DFT results

ZrPd3 (Pm-3m)
functional: HSE
lowest zone-center optical phonon frequency (negative if imaginary): 127.8 cm-1

InAl7N5P3 (Pm)
functional: r2SCAN+D3(BJ)
m_e*: 0.32 m_e

tellurium(VI) oxide (TeO3) (R-3c), +1.6% uniaxial strain along [0001], other dimensions held
functional: PET-OMat-S (machine-learned potential)
strain energy E_s: 2.212 meV per atom
σ (uniaxial, tension positive): 3.622 GPa

ZnMoSe4 (P2/c)
functional: PET-MAD-S 1.6 (machine-learned potential)
remark: without LO-TO splitting
highest-frequency Γ mode without LO–TO splitting: 280 cm-1

BaSr4N2S2 (C2/m)
functional: r2SCAN+D3(BJ)
remark: without LO-TO splitting
highest-frequency Γ mode without LO–TO splitting: 389 cm-1

CdInSbTe (R3m)
functional: r²SCAN
formation energy per atom: -0.39 eV per atom

2H-tungsten(IV) sulfide, +1.2% shear strain between [0001] and [11-20]
functional: r2SCAN+D3(BJ)
nearest-neighbor distance averaged over all atoms: 2.405 Å
min. S–1NN distance: 2.405 Å
first-shell S bond distance (max.): 2.406 Å

WAlO4 (Cmmm), -4.5% uniaxial strain along [001]
functional: vdW-DF2
average volume per atom: 10.4 Å3/atom
measured: unstrained WAlO4 (C2/m): volume 9.78 Å³/atom (diffraction)